Simulation summary

FeCoRuGe in #216
functional: r²SCAN
largest atomic moment: 3.14 μB
magnetisation: 1.16 T
size of the spin polarisation at Fermi level: 100 %
lead of parallel spins over the best other order: 180 meV per magnetic atom
experiment: saturation moment per atom = 1.25 μB (5 K, isothermal magnetisation)

CuSO4 in Pnma
functional: r²SCAN
largest atomic moment: 0.71 μB
magnetisation: 0.00 T
lead of parallel spins over the best other order: -15 meV per magnetic atom
experiment: ordered moment = 0.8 μB (CuSO4 type, for Cu, neutron diffraction)

cubic Rb<sub>2</sub>KFeF<sub>6</sub>
functional: r²SCAN+U
remark: the magnetic order is undecided
largest atomic moment: 4.09 μB
magnetisation: 0.33 T
lead of parallel spins over the best other order: 0.0 meV per magnetic atom

Co<sub>2</sub>VGe in #225
functional: r²SCAN
largest atomic moment: 1.20 μB
magnetisation: 0.75 T
size of the spin polarisation at Fermi level: 100 %
lead of parallel spins over the best other order: 93.9 meV per magnetic atom

KMn<sub>2</sub>O<sub>4</sub> in #11
functional: r²SCAN+U
largest atomic moment: 3.32 μB
magnetisation: 0.00 T
lead of parallel spins over the best other order: -10 meV per magnetic atom

Rb<sub>2</sub>MnPdF<sub>6</sub> in #123
functional: r²SCAN+U
largest atomic moment: 4.17 μB
magnetisation: 0.00 T
lead of parallel spins over the best other order: -212 meV per magnetic atom

Ag<sub>3</sub>F<sub>8</sub> in #14
functional: r²SCAN
remark: the magnetic order is undecided
largest atomic moment: 0.54 μB
lead of parallel spins over the best other order: -1 meV per magnetic atom

LiFe2Cr3O8 in R3m
functional: r²SCAN+U
largest atomic moment: 3.91 μB
magnetisation: 0.00 T
lead of parallel spins over the best other order: -108 meV per magnetic atom
experiment: Li0.5FeCr1.5O4 (alloy, spinel): saturation moment per atom = 0.0786 μB

BaYCo<sub>2</sub>O<sub>5</sub> in #123
functional: r²SCAN+U
largest atomic moment: 2.22 μB
magnetisation: 0.00 T
size of the spin polarisation at Fermi level: 0.0 %
lead of parallel spins over the best other order: -32 meV per magnetic atom

MnF3 in Immm
functional: r²SCAN+U
remark: the magnetic order is undecided
largest atomic moment: 3.46 μB
magnetisation: 0.94 T
size of the spin polarisation at Fermi level: 100 %
lead of parallel spins over the best other order: 0.0 meV per magnetic atom
experiment: MnF3 (monoclinic, C2/c): ordered moment = 4 μB (for Mn, 4.2 K)

LiV4O8 in I-4m2
functional: r²SCAN+U
remark: the magnetic order is undecided
largest atomic moment: 1.05 μB
magnetisation: 0.00 T
lead of parallel spins over the best other order: 0.0 meV per magnetic atom

Mn2FeMoO6 in R3, rhombohedral
functional: r²SCAN+U
largest atomic moment: 4.09 μB
magnetisation: 0.63 T
lead of parallel spins over the best other order: -94 meV per magnetic atom
experiment: ordered moment = 3.8 μB (for Mn, 10 K, powder neutron diffraction)